Computed values

We ran HSE06 on B2PSb in #160 and found that its calculated band-gap energy is 0.90 eV.
We ran evGW0@PBEsol on CdCl6RhTl in #149 and found that its calculated band-gap energy is 3.64 eV.
When IrPtRhTi in #47 (uniaxial strain ε = -1.5% along [100]) is calculated with HSE06, the calculated band-gap energy is 0.00 eV.
We ran LDA on BiIn2S2Sb in #8 (-3% axial strain along [010] at fixed cross-section) and found that its calculated band-gap energy is 0.61 eV.
When MgSe2Zn in #115 (+2.25% shear, axes [100] and [001]) is calculated with HSE06, the calculated band-gap energy is 2.85 eV.
We ran HSE06 on AlAs3Ga3N in #25 (in the Ga3AlNP3 lattice) and found that its calculated band-gap energy is 0.98 eV.
We ran mTASK on Al3Ga4NP6 in #160 and found that its calculated band-gap energy is 1.91 eV.
When AgAuZr2 in #139 is calculated with HSE06, the calculated band-gap energy is 0.00 eV.
We ran RS-DDH on Ca2F8Sn in #12 and found that its calculated band-gap energy is 10.13 eV.
We ran DD-PBE0 on dehydroxylated pyrophyllite (Al2O11Si4) (biaxial ε∥ = +1.5%, (001) plane) and found that its calculated band-gap energy is 8.59 eV.
When AlIn2NP2 in #8 is calculated with mBJ, the calculated band-gap energy is 0.96 eV.
We ran GGA-PBEsol on LaO10Pd4Y3 in #6 and found that its calculated band-gap energy is 1.29 eV.
We ran HSE06+D3 on CdI2-type nickel(IV) oxide (+1.5% shear, axes [11-20] and [0001]) and found that its calculated band-gap energy is 2.65 eV.
We ran GGA-PBEsol on AsCuZn2 in #225 and found that its calculated band-gap energy is 0.00 eV.
We ran EV93 on BaIn2O4 in #141 (in the BaAu2O4 lattice) and found that its calculated band-gap energy is 2.20 eV. As measured, unstrained BaIn2O4 (monoclinic, P21/c) has a band gap of 2.8 eV (powder, diffuse reflectance).
We ran HSE06 on HgO (mercury monoxide) in #160 (in the CdO lattice) and found that its calculated band-gap energy is 0.00 eV. Measurements on unstrained HgO (Pnma) find a band gap of 1.9 eV (powder).
We ran GGA-PBEsol on GaH6Y in #166 (ε_biax = +2% in the (0001) plane, all other strains zero) and found that its calculated band-gap energy is 0.00 eV.
We ran GGA-PBEsol on zincblende magnesium selenide (under an applied pressure of 1 GPa) and found that its calculated band-gap energy is 2.61 eV. Experiment gives MgSe (zinc blende, F-43m) at ambient pressure a band gap of 4.05 eV (300 K).
When CsAuF6 in R-3m (+0.5% biaxial strain in the (0001) plane) is calculated with PBE0-1/3+SOC, the calculated band-gap energy is 6.46 eV.
We ran GGA-PBEsol on CdMgSe2 in #160 and found that its calculated band-gap energy is 1.13 eV.
When Al2AuCuSe4 in #82 (+3.38% shear, axes [100] and [001]) is calculated with r²SCAN0, the calculated band-gap energy is 2.66 eV.
We ran HSE06 on Bi2In2OS5 in #1 (biaxial ε∥ = -0.75%, (010) plane) and found that its calculated band-gap energy is 1.94 eV.
We ran HSE06 on Al6Hf2Zn3Zr in #12 and found that its calculated band-gap energy is 0.00 eV.
When AlSnTe3 in #162 (in the AlGeTe3 lattice) is calculated with r²SCAN+rVV10, the calculated band-gap energy is 0.65 eV.